Crystal	Space group	Functional	Remark	Total magnetic moment per atom [μB/atom]	measured
Mg2RhAgSb2	I-42d	r2SCAN+rVV10	-	0.00	-
Sn(SO4)2	P21/c	r²SCAN	-	0.00	-
Y6Al4Zr6N9	P-3m1	r²SCAN	-	0.00	-
Ba3Pd2	P63/mmc	r²SCAN	-	0.00	-
CaZr(AsO4)(PO4)	I-4m2	r²SCAN	-	0.00	-
LiMoPd3	I4mm	r²SCAN	-	0.00	-
Pt2Hf8N7	R3m	r²SCAN	-	0.00	-
Ca3LaGdTh3Br24	Pm	r2SCAN+rVV10	the magnetic order is undecided	0.22	-
BaLa5Sb6	C2/m	r²SCAN	-	0.00	-
ThAl4C4	I4/m	r2SCANh	-	0.00	-
Ca5Mn4FeO10	C2/m	r2SCAN+U	-	0.00	-
Lu2MgPd2	P4/mbm	r²SCAN	-	0.00	-
Cu2NiTi3O8	P4332	r2SCAN+U	the magnetic order is undecided	0.14	-
Ir2Mo3O12	Pbcn	r2SCAN+U	-	0.00	-
zinc-blende AlP	F-43m	r2SCAN+rVV10	-	0.00	-
rock-salt InTe	-	r²SCAN	-	0.00	-
PaO(BO3)	Pmma	r2SCAN+rVV10	-	0.00	-
Mg2RhCuSb2	P-4m2	r²SCAN	-	0.00	-
Rb7Ce3EuGdS12	P2	r2SCAN+rVV10	the magnetic order is undecided	0.58	-
TaAl3	Pm-3m	r²SCAN	-	0.00	-
YSbBr3	P-3	r2SCAN+rVV10	-	0.00	-
BaRhCu	Imma	r2SCAN+rVV10	-	0.00	-
cristobalite-like BPO4	-	r2SCAN+rVV10	-	0.00	-
Sc8Ag4Ga3Sn	Pm-3m	r²SCAN	-	0.00	-
Ba7HgTe7	P4/nmm	r²SCAN	-	0.00	-
TiGe3O6	R3	r²SCAN	-	0.00	-
ThCr2Si2-type LaCo2P2	I4/mmm	r²SCAN	the magnetic order is undecided	0.00	net moment = 0.184 μB/atom (at 2 K, from Arrott plots of the magnetisation, on a single crystal)
CsRh3O6	C2/m	r²SCAN	the magnetic order is undecided	0.00	-
Ag7RhC32N24	P1	r2SCAN+D4	-	0.00	-
BaSm2PdO5	P4/mbm	r²SCAN	4f moments left out	0.00	-
KNa2LaPd6B2	P6/mmm	r²SCAN	-	0.00	-
Li2SrSn2Te4	R-3m	r²SCAN	-	0.00	-